Relaxed structures from a DFT study of Er on C's site in SiC (F-43m)

They can include metastable forms and reference structures, such as a clean host or a free molecule. Learned potentials proposed many of the starting structures, and made any amorphous part.

A periodic cell (C35ErSi36, charge +2, net moment 1 μB), relaxed in DD-RSH-CAM with forces of up to 0.23 eV/Å left:
72
Lattice="0 -4.3567 8.7134 8.7134 0 4.3567 -4.3567 8.7134 0" pbc="T T T"
C -1.164 3.309 1.065
Si -0.182 2.218 2.204
Si -2.232 4.367 2.181
Si 0.044 6.469 2.197
Si 2.633 -0.583 2.801
C 1.067 3.259 3.229
C 1.009 -1.162 3.348
C -1.161 1.081 3.301
C 3.293 1.097 3.281
C -1.119 5.423 3.277
C 3.242 5.43 3.253
C 1.096 7.609 3.271
Si 2.15 2.209 4.339
Si 6.497 2.196 4.35
Si 4.199 8.686 4.325
Si -0.05 0.012 4.365
Si 4.415 -0.005 4.399
Si -0.027 4.33 4.354
Si 4.326 4.365 4.354
Si -2.227 6.432 4.447
Si 2.164 6.506 4.35
C 3.234 -1.093 5.446
C 1.041 1.141 5.393
C 3.246 3.267 5.43
C 1.079 5.417 5.419
C 5.444 1.103 5.468
C -1.12 3.273 5.454
C -3.321 5.4 5.499
C 5.405 5.457 5.454
C 3.205 7.593 5.464
Si 2.133 0.103 6.445
Si -0.055 -2.18 6.527
Si 6.516 -0.003 6.546
Si -0.041 2.193 6.534
Si 4.341 2.201 6.527
Si 2.164 4.346 6.53
Si 0.05 6.525 6.492
Si 4.312 6.52 6.535
Si -2.22 4.327 6.553
C 1.008 -1.013 7.54
C 5.441 -1.094 7.62
C -1.121 1.109 7.629
C 3.246 1.108 7.604
C -3.306 3.261 7.649
C 1.069 3.254 7.614
C 5.415 3.274 7.629
C -1.082 5.428 7.613
C 3.239 5.433 7.627
Si 2.628 -1.603 8.084
Si 6.528 -2.174 8.704
Si -0.045 0.017 8.71
Si 4.404 0.063 8.69
Si -2.224 2.17 8.73
Si 2.163 2.18 8.706
Si 6.496 2.198 8.728
Si 0.046 4.34 8.712
Si 4.317 4.339 8.717
C 5.441 -3.272 9.792
Er 2.029 -3.24 9.841
C 3.286 -1.078 9.759
C 7.586 -1.081 9.805
C 1.084 1.065 9.78
C 5.426 1.115 9.82
C -1.08 3.25 9.834
C 3.238 3.256 9.805
Si 4.419 -2.163 10.883
Si 2.159 -0.001 10.871
Si 6.512 0.018 10.896
Si 4.325 2.178 10.898
Si 2.159 4.345 10.882
C 7.551 -3.247 11.956
C 5.419 -1.068 11.982

A periodic cell (C35ErSi36, charge +1), relaxed in DD-RSH-CAM with forces of up to 0.13 eV/Å left:
72
Lattice="0 -4.3567 8.7134 8.7134 0 4.3567 -4.3567 8.7134 0" pbc="T T T"
C -1.152 3.349 1.013
Er 1.319 1.299 1.932
Si -2.258 4.437 2.148
Si 0.091 6.473 2.145
Si 2.738 -0.616 2.648
Si -0.567 2.768 2.629
C 3.272 5.436 3.24
C -1.091 5.46 3.243
C 1.127 7.606 3.248
C 1.063 -1.081 3.272
C -1.086 1.108 3.26
C 3.32 1.055 3.302
C 1.106 3.311 3.297
Si 8.687 0.003 4.346
Si 6.537 2.175 4.325
Si 4.356 4.363 4.327
Si 2.191 6.513 4.34
Si 0.004 0.03 4.376
Si 4.432 -0.031 4.403
Si 2.201 2.189 4.418
Si -0.012 4.389 4.406
Si -2.177 6.514 4.411
C 1.097 1.112 5.437
C 3.291 3.281 5.438
C -3.276 5.436 5.449
C 1.105 5.448 5.429
C 5.409 5.494 5.416
C 3.214 7.593 5.425
C 3.283 -1.091 5.463
C 5.475 1.105 5.453
C -1.098 3.263 5.454
Si -0.02 -2.17 6.512
Si 2.191 0.028 6.509
Si 6.549 -0.002 6.516
Si -0.003 2.189 6.535
Si 4.366 2.182 6.53
Si -2.186 4.343 6.536
Si 2.189 4.366 6.525
Si 0.039 6.535 6.517
Si 4.319 6.559 6.504
C 1.065 -1.032 7.528
C -1.031 5.421 7.538
C 5.453 -1.082 7.611
C -1.097 1.093 7.598
C 3.279 1.089 7.607
C -3.277 3.252 7.591
C 1.105 3.264 7.603
C 5.423 3.286 7.61
C 3.269 5.456 7.611
Si 2.239 -2.114 8.476
Si 6.537 -2.17 8.691
Si 0.006 0.016 8.663
Si 4.354 -0.017 8.692
Si -2.195 2.186 8.673
Si 2.199 2.181 8.685
Si 0.021 4.363 8.674
Si 4.341 4.368 8.705
Si 6.485 2.197 8.751
C -1.023 3.211 9.729
C 5.449 -3.278 9.774
C 3.264 -1.126 9.784
C 7.616 -1.079 9.772
C 1.127 1.052 9.762
C 5.424 1.077 9.79
C 3.268 3.263 9.783
Si 4.39 -2.195 10.864
Si 2.205 0.005 10.864
Si 6.53 0.002 10.871
Si 4.354 2.18 10.876
Si 2.192 4.358 10.867
C 7.601 -3.256 11.938
C 5.439 -1.092 11.962

A periodic cell (C35ErSi36, net moment 1 μB), relaxed in DD-RSH-CAM with forces of up to 0.22 eV/Å left:
72
Lattice="0 -4.3567 8.7134 8.7134 0 4.3567 -4.3567 8.7134 0" pbc="T T T"
C -1.146 3.344 1.011
Er 1.306 1.31 1.916
Si -2.246 4.427 2.164
Si 0.076 6.485 2.161
Si 2.748 -0.585 2.643
Si -0.581 2.754 2.644
C 3.274 5.431 3.241
C 1.068 -1.085 3.272
C -1.091 1.077 3.268
C 3.319 1.09 3.303
C 1.103 3.314 3.3
C -1.091 5.459 3.253
C 1.14 7.607 3.25
Si 6.541 2.174 4.328
Si 4.362 4.364 4.33
Si 2.19 6.508 4.338
Si 4.322 8.708 4.347
Si 0.006 0.021 4.371
Si 4.417 -0.035 4.384
Si 2.199 2.202 4.411
Si -0.028 4.382 4.397
Si -2.169 6.519 4.397
C 1.098 1.114 5.433
C 3.292 3.285 5.439
C -3.273 5.434 5.447
C 1.1 5.447 5.428
C 5.417 5.492 5.42
C 3.211 7.579 5.427
C 3.282 -1.089 5.466
C 5.476 1.099 5.451
C -1.1 3.259 5.464
Si -0.016 -2.174 6.512
Si 2.193 0.029 6.506
Si 6.548 -0.01 6.516
Si -0.004 2.189 6.536
Si 4.366 2.182 6.529
Si -2.187 4.34 6.538
Si 2.189 4.369 6.524
Si 0.037 6.536 6.513
Si 4.326 6.559 6.507
C 1.068 -1.029 7.525
C -1.029 5.42 7.533
C 5.449 -1.085 7.612
C -1.095 1.092 7.599
C 3.278 1.09 7.607
C -3.282 3.25 7.592
C 1.109 3.264 7.602
C 5.41 3.285 7.611
C 3.268 5.459 7.614
Si 2.246 -2.112 8.473
Si 6.534 -2.169 8.693
Si 0.006 0.014 8.668
Si 4.358 -0.011 8.691
Si -2.192 2.188 8.675
Si 2.196 2.181 8.688
Si 6.498 2.199 8.734
Si 0.019 4.361 8.672
Si 4.339 4.365 8.703
C -1.019 3.211 9.722
C 5.446 -3.278 9.777
C 3.27 -1.115 9.78
C 7.618 -1.083 9.776
C 1.123 1.055 9.767
C 5.427 1.08 9.791
C 3.267 3.263 9.785
Si 4.388 -2.182 10.865
Si 2.201 0.003 10.866
Si 6.533 0.004 10.871
Si 4.353 2.178 10.876
Si 2.192 4.353 10.871
C 7.601 -3.258 11.936
C 5.446 -1.089 11.963

A periodic cell (C35ErSi36, charge -1), relaxed in DD-RSH-CAM with forces of up to 0.23 eV/Å left:
72
Lattice="0 -4.3567 8.7134 8.7134 0 4.3567 -4.3567 8.7134 0" pbc="T T T"
C -1.141 3.34 1.008
Er 1.277 1.31 1.928
Si -2.233 4.41 2.185
Si 0.06 6.498 2.18
Si 2.758 -0.559 2.634
Si -0.597 2.744 2.657
C 3.274 5.422 3.241
C 1.076 -1.09 3.269
C -1.096 1.048 3.273
C 3.315 1.121 3.301
C 1.101 3.318 3.304
C -1.094 5.46 3.266
C 1.155 7.605 3.251
Si 6.542 2.173 4.33
Si 4.369 4.362 4.332
Si 2.191 6.502 4.335
Si 4.31 8.695 4.333
Si 0.01 0.013 4.366
Si 4.4 -0.045 4.359
Si -2.193 2.214 4.352
Si 2.195 2.21 4.403
Si -0.044 4.371 4.388
Si -2.16 6.529 4.387
C 1.097 1.117 5.433
C 5.474 1.092 5.445
C 3.29 3.286 5.438
C -3.271 5.434 5.444
C 1.095 5.445 5.426
C 5.425 5.485 5.425
C 3.208 7.567 5.426
C 3.283 -1.087 5.471
C -1.102 3.26 5.481
Si -0.01 -2.176 6.512
Si 2.196 0.03 6.505
Si 6.545 -0.017 6.512
Si -0.004 2.192 6.54
Si 4.366 2.182 6.527
Si -2.188 4.344 6.543
Si 2.19 4.372 6.522
Si 0.038 6.539 6.511
Si 4.333 6.557 6.507
C 1.071 -1.026 7.525
C -1.023 5.423 7.532
C 5.447 -1.085 7.615
C -1.094 1.093 7.6
C 3.279 1.093 7.606
C -3.284 3.245 7.588
C 1.116 3.266 7.604
C 5.389 3.286 7.613
C 3.267 5.463 7.615
Si 2.249 -2.113 8.479
Si 6.534 -2.165 8.693
Si 0.005 0.011 8.672
Si 4.365 0 8.693
Si -2.19 2.188 8.677
Si 2.194 2.178 8.692
Si 0.018 4.358 8.671
Si 4.335 4.365 8.702
C -1.013 3.207 9.714
C 5.444 -3.276 9.778
C 3.28 -1.105 9.775
C 7.623 -1.085 9.779
C 1.117 1.056 9.774
C 5.437 1.091 9.789
C 3.265 3.262 9.786
Si 4.386 -2.17 10.865
Si 2.198 -0.001 10.865
Si 6.537 0.008 10.87
Si 4.35 2.174 10.875
Si 2.192 4.347 10.873
C 7.599 -3.256 11.928
C 5.454 -1.087 11.962

A periodic cell (C35ErSi36, charge +1, net moment 2 μB), relaxed in DD-RSH-CAM with forces of up to 0.22 eV/Å left:
72
Lattice="0 -4.3567 8.7134 8.7134 0 4.3567 -4.3567 8.7134 0" pbc="T T T"
C -1.159 3.35 1.009
Er 1.131 1.136 2.029
Si -2.258 4.439 2.159
Si 0.093 6.467 2.156
Si 2.774 -0.595 2.638
Si -0.582 2.786 2.641
C 3.271 5.436 3.242
C 1.085 -1.089 3.288
C -1.094 1.098 3.285
C 3.301 1.089 3.291
C 1.111 3.292 3.291
C -1.081 5.452 3.251
C 1.136 7.615 3.25
Si 6.526 2.187 4.324
Si 4.359 4.365 4.326
Si 2.206 6.535 4.337
Si -0.004 0.01 4.406
Si 4.42 -0.024 4.391
Si 2.206 2.2 4.412
Si -0.001 4.395 4.401
Si -2.159 6.512 4.403
C 1.1 1.107 5.441
C 3.292 3.287 5.438
C -3.271 5.434 5.445
C 1.12 5.47 5.435
C 5.412 5.501 5.412
C 3.269 7.648 5.426
C 3.286 -1.089 5.465
C 5.475 1.111 5.451
C -1.083 3.27 5.457
Si -0.009 -2.168 6.502
Si 2.197 0.017 6.517
Si 6.542 0.014 6.523
Si 0.001 2.193 6.537
Si 4.364 2.189 6.531
Si -2.172 4.349 6.523
Si 2.196 4.372 6.527
Si 0.037 6.546 6.522
Si 4.342 6.562 6.514
C 1.072 -1.055 7.55
C 5.46 -1.076 7.609
C -1.091 1.09 7.594
C 3.28 1.09 7.604
C -3.263 3.244 7.569
C 1.112 3.269 7.601
C 5.415 3.291 7.611
C -1.043 5.429 7.557
C 3.273 5.47 7.61
Si 2.222 -2.141 8.531
Si 6.534 -2.168 8.69
Si 0.005 0.012 8.669
Si 4.361 -0.004 8.686
Si -2.181 2.179 8.671
Si 2.198 2.179 8.684
Si 6.494 2.21 8.743
Si 0.021 4.359 8.672
Si 4.341 4.369 8.7
C -1.008 3.196 9.721
C 5.443 -3.274 9.77
C 3.27 -1.118 9.775
C 7.612 -1.085 9.782
C 1.132 1.045 9.763
C 5.428 1.081 9.793
C 3.266 3.266 9.781
Si 4.376 -2.185 10.859
Si 2.204 -0.011 10.862
Si 6.528 0.003 10.876
Si 4.347 2.168 10.862
Si 2.177 4.354 10.853
C 7.588 -3.242 11.915
C 5.437 -1.09 11.957
Si 4.313 4.338 12.918

A periodic cell (C35ErSi36, charge +2, atomic moments summing to 0.7 μB), relaxed in r2SCAN:
72
Lattice="0 -4.3567 8.7134 8.7134 0 4.3567 -4.3567 8.7134 0" pbc="T T T"
C -1.164 3.339 1.008
Er 1.138 1.12 2.033
Si -2.276 4.434 2.141
Si 0.095 6.453 2.139
Si -0.58 2.8 2.633
Si -1.594 8.081 2.641
C -1.091 5.441 3.238
C 3.264 5.433 3.236
C 1.121 7.607 3.245
C 1.071 -1.09 3.285
C -1.093 1.12 3.269
C 3.288 1.053 3.284
C 1.108 3.274 3.28
Si 6.518 2.178 4.315
Si 4.347 4.355 4.317
Si 2.199 6.526 4.335
Si -0.015 0.012 4.408
Si 4.422 -0.03 4.403
Si 2.203 2.184 4.417
Si 0.003 4.389 4.404
Si -2.174 6.5 4.411
C 1.093 1.098 5.439
C 5.468 1.107 5.448
C -1.089 3.265 5.449
C 3.286 3.278 5.434
C -3.282 5.426 5.445
C 1.115 5.46 5.431
C 5.399 5.491 5.406
C 3.263 7.646 5.423
C 3.28 -1.098 5.46
Si -0.021 -2.171 6.499
Si 2.19 0.01 6.517
Si 6.537 0.011 6.52
Si -0.003 2.187 6.534
Si 4.355 2.179 6.527
Si -2.177 4.346 6.522
Si 2.187 4.361 6.522
Si 0.033 6.537 6.524
Si 4.328 6.552 6.509
C 1.066 -1.065 7.551
C 5.457 -1.081 7.605
C -1.099 1.086 7.59
C 3.273 1.084 7.601
C -3.269 3.243 7.571
C 1.102 3.263 7.599
C 5.417 3.281 7.609
C -1.053 5.424 7.56
C 3.265 5.457 7.605
Si 2.207 -2.155 8.539
Si 6.529 -2.176 8.684
Si -0.001 0.007 8.661
Si 4.354 -0.014 8.679
Si -2.194 2.17 8.668
Si 2.192 2.173 8.679
Si 0.017 4.356 8.673
Si 4.334 4.364 8.698
Si 6.477 2.199 8.756
C -1.023 3.192 9.721
C 5.441 -3.277 9.765
C 3.263 -1.127 9.772
C 7.601 -1.087 9.775
C 1.127 1.036 9.755
C 5.419 1.07 9.788
C 3.262 3.258 9.776
Si 2.174 4.351 10.844
Si 4.368 -2.202 10.851
Si 2.203 -0.016 10.855
Si 6.519 -0.002 10.872
Si 4.343 2.164 10.858
C 7.585 -3.251 11.916
C 5.425 -1.1 11.949
Si 4.317 4.344 12.933
